{"compound": "GeSi3O8", "space_group": "#143", "system": "+1.6% uniaxial strain along [0001]", "method": "rigid-ion Morse (force field)", "elastic strain energy [meV per atom]": 2.553, "applied uniaxial stress (σ > 0 for tension) [GPa]": 2.927}
{"compound": "Cu4Br3Cl", "space_group": "#221", "method": "PET-MAD-S 1.6 (machine-learned potential)", "frequency of the lowest Γ-point optical mode (negative values denote imaginary frequencies) [cm^-1]": -66.29}
{"compound": "Sb4Se3Te3", "space_group": "P-1", "system": "-1% biaxial strain in the (001) plane", "method": "PBE+D3(BJ)", "remark": "doubtful: it relaxed to a cell whose proportions differ from the given one's by over 8%", "elastic strain energy [meV per atom]": 1.451, "average in-plane stress (tensile positive) [GPa]": -0.785}
{"compound": "YLuO3", "space_group": "#155", "method": "SevenNet-0 (machine-learned potential)", "remark": "without LO-TO splitting", "ω_max(Γ) [cm^-1]": 576}
{"compound": "NbZr4N5", "space_group": "#71", "method": "r2SCAN", "density of states within about 0.2 eV of the Fermi energy [states/eV per atom]": 0.359}
{"compound": "arsenopyrite (iron arsenide sulfide)", "method": "PBEsol", "volume per atom [Å³ per atom]": 13.9, "experiment": "volume 14.62 Å³/atom (diffraction)"}
{"compound": "PbGeO2", "space_group": "#129", "method": "HSEsol", "calculated band-gap energy [eV]": 1.92}
{"compound": "δ-TaN", "space_group": "Fm-3m", "method": "SCAN", "volume per atom [Å³ per atom]": 10.5, "experiment": "TaN (P6/mmm): volume 11.28 Å³/atom (diffraction)"}